Li2NaAuO in P4/mmm was studied in vdW-DF3-opt2, where its volume equals 15 Å^3/atom.

Within LDA, tetragonal ordered Ta0.5Nb0.5Pd in P4/mmm is found to have a volume of 16 Å^3/atom.

Within r²SCAN+rVV10, orthorhombic CaPbZr2O6 in Imm2 is found to have a volume of 14 Å^3/atom.

monoclinic LuWO4 in P2/c (under 10 GPa) was studied in r2SCAN, where its volume equals 11 Å^3/atom.

tetragonal ZrNbTi2Ge2 in I4mm was studied in PET-OMat-S (machine-learned potential), where its volume equals 17 Å^3/atom.

Within r2SCAN, tetragonal CdSnSe2 in P4/mmm is found to have a volume of 25 Å^3/atom.

trigonal MgZn5S6 in P3m1 was studied in r2SCAN, where its volume equals 20 Å^3/atom.

Within LDA, MgZn3Se2Te2 in Amm2 is found to have a volume of 26 Å^3/atom.

Within r²SCAN+SOC, rhombohedral Ta4W in R-3m (-1.5% [11-20] uniaxial strain) is found to have a volume of 17 Å^3/atom.

delafossite PdCoO2 (+1.5% [0001] uniaxial strain) was studied in HSE06, where its volume equals 10 Å^3/atom.

NiRh2Zn3 in P4/mmm was studied in SevenNet-0 (machine-learned potential), where its volume equals 13 Å^3/atom.

Within PBEsol, orthorhombic B5NAs4 in Imm2 is found to have a volume of 12 Å^3/atom.

Pb4GeSn3 in Amm2 was studied in MACE-MPA-0 (machine-learned potential), where its volume equals 37 Å^3/atom.

Within PBEsol, monoclinic ordered Mo0.75W0.25O3 in Cm (-1.2% equibiaxial strain in (001)) is found to have a volume of 14 Å^3/atom.

Within SevenNet-l3i5 (machine-learned potential), tetragonal RuPb2 in I4/mcm is found to have a volume of 23 Å^3/atom.

Within PET-OMat-S (machine-learned potential), tetragonal ordered Cd0.5Zn0.5S in P-4m2 (+0.8% [001] uniaxial strain) is found to have a volume of 23 Å^3/atom.

Experimentally, Ba2H3Br (P-3m1) has a volume of 21.56 Å³/atom (diffraction). trigonal Ba2H3Br in P-3m1 was studied in PBEsol, where its volume equals 21 Å^3/atom.

Measurements on VRh (P4/mmm) find a volume of 13.58 Å³/atom (diffraction). tetragonal VRh in P4/mmm was studied in HISS+SOC, where its volume equals 13 Å^3/atom.

Within SG4, tetragonal Nb2Ni3RhAl6 in I4mm (under 5 GPa) is found to have a volume of 13 Å^3/atom.

Measurements on PtSn2 (Fm-3m) find a volume of 22.25 Å³/atom (diffraction). PtSn2 in Pnnm was studied in r2SCAN, where its volume equals 23 Å^3/atom.

orthorhombic NbVB2 in Amm2 was studied in r2SCAN, where its volume equals 10 Å^3/atom.

Experiment gives unstrained WP2 (C2/m) a volume of 14.60 Å³/atom (diffraction). Within PBEsol, monoclinic tungsten diphosphide (-3% [100] uniaxial strain) is found to have a volume of 14 Å^3/atom.

Sn5GeSi3C3 in Cm (+2% biaxial strain in the (010) plane) was studied in LDA, where its volume equals 20 Å^3/atom.

Within r2SCAN, In3Al2Sb5 in Cm is found to have a volume of 33 Å^3/atom.

Within r²SCAN+SOC, Zr2PtSi2 in Immm is found to have a volume of 17 Å^3/atom.

rhombohedral V2Mo3 in R-3m was studied in HSE06, where its volume equals 14 Å^3/atom.

cubic Pt6In2N in Fm-3m was studied in PET-OMat-S (machine-learned potential), where its volume equals 16 Å^3/atom.

rhombohedral ordered Cd0.25Zn0.75Te in R3m (+4.5% [11-20] uniaxial strain) was studied in bond-order (force field), where its volume equals 29 Å^3/atom.

Within mBEEF, tetragonal ordered Mg0.6Zn0.4Te in I-4m2 (+2.25% [001] uniaxial strain) is found to have a volume of 32 Å^3/atom.

orthorhombic SrSn3Se4 in Cmmm was studied in PET-OMat-S (machine-learned potential), where its volume equals 29 Å^3/atom.

Within PBEsol, cubic Ti2MoZn in Fm-3m is found to have a volume of 15 Å^3/atom.

cubic Pt2Al in Fm-3m was studied in PBEsol, where its volume equals 16 Å^3/atom.